Ga3AlN3Sb (Cm) (+1.2% biaxial strain in the (001) plane) was studied in HSE, where its volume equals 14.6 Å³/atom.
Within HSE, In2GaAsPSb (Cm) (shear strain of +2.25% between the [100] and [010] directions) is found to have a calculated band gap of 0.45 eV.
Within GGA-PBEsol, alpha-SnS (Pnma) (remark: doubtful: it relaxed to a cell whose proportions differ from the given one's by over 8%) is found to have a volume of 23.3 Å³/atom. In the lab, SnS (Pnma) shows a volume of 24.31 Å³/atom (diffraction).
TiPd2Zn (I4/mmm) was studied in HSE, where its volume equals 14.6 Å³/atom.
Within PET-OMat-S (machine-learned potential), Co7In (Fm-3m) is found to have a longitudinal speed of sound in a polycrystal of 5.391 km/s, a transverse speed of sound in a polycrystal of 2.817 km/s and an elastic Debye temperature of 409.4 K.
Within r²SCAN, Cu2HgSnSTe3 (Cm) (at p = 4.5 GPa) (remark: without LO-TO splitting) is found to have a highest zone-center phonon of 322 cm-1.
Within r²SCAN, GeSi6C (R3m) (+1.6% [1-100] uniaxial strain) (remark: without LO-TO splitting) is found to have a highest zone-center phonon of 742 cm-1.
NiAu (P4/nmm) (at p = 2 GPa) was studied in r²SCAN, where its change in volume equals -1.188 %.